Computed values

r²SCAN run on Ag2NiO2 (space group C2/m) finished: Neel temperature = 54 K, mean field temperature = 79 K, Curie Weiss temperature = 68 K; vs measured: Néel temperature 56 K (by magnetic susceptibility, on a powder), Curie-Weiss temperature -33 K (from a fit below 260 K, from the magnetic susceptibility, on a powder)
r²SCAN + SOC run on Mn2TeSe3 (space group Pm) finished: orbital moments (spins along [0.09 0 1], Te) = 0.041 μB, orbital moments (spins along b, Te) = 0.039 μB